At the DFT (LDA) level, Te (#152) shows an atomic volume of 31.3 A^3/atom. As measured, it has a volume of 33.77 Å³/atom (diffraction).

At the DFT (PBEsol) level, CuSbF4 (#65) (remark: doubtful) shows a mean density of states in a window of roughly ±0.2 eV centred on EF of 0.371 states/eV per atom.

At the DFT (LDA) level, A15 Nb3Pt (#223) (+3% biaxial strain in the (111) plane) shows a mean density of states in a window of roughly ±0.2 eV centred on EF of 1.229 states/eV per atom.

At the PET-OMat-S (machine-learned potential) level, TiVO4 (P-421m) (-1% uniaxial strain along [110]) shows an E(ε) − E(0) of 1.203 meV per atom and a uniaxial stress (+ tensile, − compressive) of -3.723 GPa.

According to DFT (PBEsol), MgSiO3 (Imm2) (remark: doubtful) has a direction-averaged hole mass mh (harmonic mean) of 1.275 m_0.

At the DFT (PBEsol) level, LiBO2 (#14) (-1.5% uniaxial strain along [001]) shows a computed direct band gap of 5.635 eV. In the lab, unstrained LiBO2 (P21/c) shows an optical gap of 7.56 eV (vacuum-UV transmission cutoff).

At the r²SCAN+D3(BJ) level, BiSbTe3 (#156) shows a cell length a of 4.337 angstrom, a unit cell dimension c of 31.11 angstrom, a calculated density of 7.014 g/cm^3, an average nearest-neighbor distance of 3.064 angstrom, a minimum first-shell coordination distance d_min of Sb of 3.008 angstrom and a first-shell Sb bond distance (max.) of 3.173 angstrom.

According to hybrid DFT (HSE06), a 2D slab of WSeTe (remark: doubtful) has an ionization potential (IP) of 4.93 eV.